First-principles data

[HSE06] NbRhAu in No. 107: calculated band gap E_g = 0.00 eV
[r²SCAN] Li2InAlSeS3 in No. 1, -1.6% (001) biaxial strain: calculated band gap E_g = 3.22 eV
[r²SCAN+rVV10] Ga4BAs5 in R3m: calculated band gap E_g = 0.23 eV
[HISS+SOC] RbLaIn2I6 in No. 146: calculated band gap E_g = 3.20 eV
[r²SCAN+SOC] PdPtH6 in R-3, -0.8% biaxial strain in the (10-10) plane: calculated band gap E_g = 0.00 eV
[BEEF-vdW] SrAlZn2Si2 in P-3m1: calculated band gap E_g = 0.00 eV
[PBE0] SiC in No. 44, +2.25% biaxial strain in (010), no Poisson relaxation: calculated band gap E_g = 1.94 eV [expt.: unstrained SiC (4H polytype, P63mc): band gap = 3.26 eV]
[HSE06] 15R-ZnS, +4.5% biaxial strain in (0001), no Poisson relaxation (remark: doubtful: a label or description may not fit the structure that was computed): calculated band gap E_g = 2.96 eV [expt.: unstrained ZnS (zincblende, F-43m): band gap = 3.8 eV (direct)]
[TM] Ru7Ir in No. 35: calculated band gap E_g = 0.00 eV
[r²SCAN] KPbF3 in No. 59: calculated band gap E_g = 4.62 eV
[HSE06] Rb2Pb2STe2 in No. 12: calculated band gap E_g = 1.49 eV
[optB88-vdW] Pt4Cu in No. 139: calculated band gap E_g = 0.00 eV
[HSE06] Sr2Fe2OSe2F2 in No. 139, at 4 GPa (remark: doubtful): calculated band gap E_g = 1.53 eV
[evGW0@PBEsol] delafossite AgAlO2 in No. 166, -1.5% (10-10) biaxial strain: calculated band gap E_g = 2.85 eV [expt.: unstrained AgAlO2 (R-3m): optical gap = 3.6 eV (powder, diffuse reflectance)]
[HSE06] In3Al2GaSb6 in No. 12: calculated band gap E_g = 0.00 eV
[r²SCAN] Hg3SeTe2 in P-4m2, on the lattice of Cd3SeTe2: calculated band gap E_g = 0.00 eV
[r²SCAN0] Be2SSe in P-4m2: calculated band gap E_g = 4.39 eV
[PBEsol] GaAl5P6 in P-4m2: calculated band gap E_g = 1.44 eV
[r²SCAN+SOC] NbMo7 in No. 229: calculated band gap E_g = 0.00 eV
[WC] Ga4AlP4As in Imm2, -1.6% biaxial strain in the (010) plane: calculated band gap E_g = 1.18 eV
[PBEsol] Pd2Ga2Al in No. 164: calculated band gap E_g = 0.00 eV
[rVV10] PtCl3I in C2/m, -2.4% biaxial strain in the (001) plane: calculated band gap E_g = 0.50 eV
[DSH] BaMgTl2Cl6 in R-3, on the lattice of SrMgTl2Cl6: calculated band gap E_g = 6.38 eV
[HSE06] AlNbO4 in Cmmm, on the lattice of TiNbO4: calculated band gap E_g = 2.95 eV
[HSE06] CoAuCu in No. 156: calculated band gap E_g = 0.00 eV
[LDA] VW2N3 in No. 155: calculated band gap E_g = 0.00 eV
[HSE06+D3(BJ)] ZrMo3S6Te2 in P3m1: calculated band gap E_g = 0.00 eV
[PBEsol] NbRuSi in No. 129, in the unit cell of NbCoSi: calculated band gap E_g = 0.00 eV [expt.: unstrained NbRuSi (TiFeSi type, oI36, Ima2): band gap = 0 eV (a metal, no gap)]
[HISS+SOC] Pt2MgGa in No. 123, in the unit cell of Pt2AgGa: calculated band gap E_g = 0.00 eV
[HSE06] BaIr3B2 in No. 191: calculated band gap E_g = 0.00 eV
[HSE06] Ni8Ga in No. 139: calculated band gap E_g = 0.00 eV
[HSE06] AgGa3As2Te2 in P-4m2: calculated band gap E_g = 0.73 eV